{"compound": "GaInS2", "space_group": "P-6m2", "method": "LDA", "directionally averaged hole effective mass (harmonic mean) [m_e]": 0.303}
{"compound": "Hf3Si3N8", "space_group": "P-6", "method": "PET-OMAD-S (machine-learned potential)", "elastic tensor component C44 [GPa]": 50.22, "VRH Poisson's ratio": 0.346, "polycrystalline longitudinal sound velocity [km s⁻¹]": 5.788, "polycrystalline transverse sound velocity [km s⁻¹]": 2.806, "ΘD (elastic) [K]": 395.4}
{"compound": "CsOs2O6", "space_group": "Fd-3m", "system": "-1.5% biaxial strain in the (001) plane", "method": "r2SCAN", "D_calc [g/cm^3]": 7.792, "mean NN distance [Å]": 2.040, "shortest bond length from Os to its first coordination sphere [Å]": 1.900, "longest Os–X distance (X = first-shell neighbor) [Å]": 1.913, "(001) out-of-plane strain [%]": 1.172}
{"compound": "B1 vanadium monocarbide", "system": "+2% biaxial strain in the (001) plane, other dimensions held", "method": "LDA (VWN)", "N(E) within ~0.2 eV of EF [states/eV per atom]": 0.601, "mean Fermi velocity ⟨vF⟩ [10⁵ m/s]": 4.450}
{"compound": "rock-salt ZrC", "space_group": "Fm-3m", "system": "+3% uniaxial strain along [001]", "method": "PET-MAD-S 1.6 (machine-learned potential)", "average volume per atom [Å^3/atom]": 13, "measured": "unstrained ZrC (Fm-3m): volume = 12.98 Å³/atom (298 K, diffraction)"}
{"compound": "Ge2O3", "space_group": "Cmcm", "method": "r2SCAN+rVV10", "conduction-band effective mass [m_e]": 0.81}
{"compound": "SnGeSeTe", "space_group": "R3m", "method": "HSE06", "theoretical band gap [eV]": 0.8}
{"compound": "Zn4Mg2Se3Te3", "space_group": "P3m1", "method": "PBEsol", "average volume per atom [Å^3/atom]": 26}
{"compound": "Al2GaInSe6", "space_group": "R3", "system": "+2% uniaxial strain along [11-20], other dimensions held", "method": "PBEsol", "remark": "doubtful: the gap is so narrow that the bands may be crossed or inverted", "theoretical minimum direct energy gap [eV]": 0.226}
{"compound": "γ-MoC", "space_group": "P-6m2", "method": "PBE", "average volume per atom [Å^3/atom]": 10}
{"compound": "zinc-blende aluminum arsenide", "method": "GW (G0W0@PBE)", "theoretical minimum direct energy gap [eV]": 2.994, "measured": "smallest direct gap = 3.02 eV (at room temperature)"}
{"compound": "VNb2Ta2C5", "space_group": "Imm2", "method": "r2SCAN+rVV10", "N(E) within ~0.2 eV of EF [states/eV per atom]": 0.397}
{"compound": "arsenopyrite iron sulfarsenide", "system": "+2.25% shear strain between [100] and [010]", "method": "GW (G0W0@PBE)", "theoretical minimum direct energy gap [eV]": 1.095, "measured": "unstrained FeAsS (P21/c): band gap = 0.78 eV"}
{"compound": "Re2V2TaSc", "space_group": "Imm2", "system": "+1.12% shear strain between [001] and [010]", "method": "PBEsol", "mean NN distance [Å]": 2.688, "shortest bond length from Sc to its first coordination sphere [Å]": 2.984, "longest Sc–X distance (X = first-shell neighbor) [Å]": 3.170}
{"compound": "KNa2Fe2F7", "space_group": "I4/mmm", "method": "r2SCAN", "magnetic moment per atom [Bohr magnetons per atom]": 0.0}
{"compound": "Mn2Zr", "space_group": "Fd-3m", "system": "on the lattice of ZrV2", "method": "revPBE", "magnetic moment per atom [Bohr magnetons per atom]": 0.7}
{"compound": "hexagonal boron nitride", "system": "+3% biaxial strain in the (0001) plane, other dimensions held", "method": "LDA", "conduction-band effective mass [m_e]": 0.49}
{"compound": "Ni", "space_group": "Fm-3m", "system": "no spin", "method": "PBE", "average volume per atom [Å^3/atom]": 11, "measured": "Ni (Fm-3m): volume = 10.94 Å³/atom (diffraction)"}
{"compound": "AlW7", "space_group": "Cmmm", "method": "r2SCAN", "average volume per atom [Å^3/atom]": 16}
{"compound": "Ti2ZrHfO8", "space_group": "C222", "system": "+3% uniaxial strain along [010], other dimensions held", "method": "r2SCAN", "theoretical minimum direct energy gap [eV]": 2.687}
{"compound": "Hg2SSe", "space_group": "P3m1", "method": "r2SCAN", "ΔEf [eV atom⁻¹]": -0.2}
{"compound": "Cu2SeTe", "space_group": "P-6m2", "system": "-0.8% uniaxial strain along [0001]", "method": "r2SCAN", "average volume per atom [Å^3/atom]": 19}
{"compound": "K2PbSnO3", "space_group": "C2", "system": "+1% biaxial strain in the (001) plane", "method": "PBE+D3(BJ)", "average volume per atom [Å^3/atom]": 22}
{"compound": "Ga2InSb2As", "space_group": "P3m1", "system": "+1% biaxial strain in the (11-20) plane, other dimensions held", "method": "PBE", "N(E) within ~0.2 eV of EF [states/eV per atom]": 0.071}
{"compound": "TiGe", "space_group": "P4/nmm", "method": "PBEsol+SOC", "N(E) within ~0.2 eV of EF [states/eV per atom]": 0.644}
{"compound": "silicon carbide", "space_group": "P63/mmc", "method": "LDA", "remark": "doubtful: it includes the strain energy of another functional's geometry", "relative energy vs. the R3m polymorph [meV atom⁻¹]": 774.8}
{"compound": "Cd4CI4", "space_group": "I4/mmm", "method": "r2SCAN", "ΔEf [eV atom⁻¹]": 0.1}
{"compound": "NbTaK2O6", "space_group": "Fm-3m", "method": "PBE", "theoretical minimum direct energy gap [eV]": 1.787}
{"compound": "HgZnS2", "space_group": "P-4m2", "method": "PBEsol+D3(BJ)", "ΔEf [eV atom⁻¹]": -0.6}
{"compound": "Ni5PdFeMn", "space_group": "Immm", "system": "-1.2% biaxial strain in the (010) plane", "method": "MACE-MPA-0 (machine-learned potential)", "average volume per atom [Å^3/atom]": 12}
{"compound": "Pb4S3Se", "space_group": "Cmmm", "method": "SevenNet-l3i5 (machine-learned potential)", "relative energy E_rel (reference: I4/mmm ordering) [meV atom⁻¹]": -0.957}
{"compound": "NaKH2S2", "space_group": "Pm", "system": "-1.5% biaxial strain in the (001) plane", "method": "GW (G0W0@LDA)", "theoretical band gap [eV]": 5.0}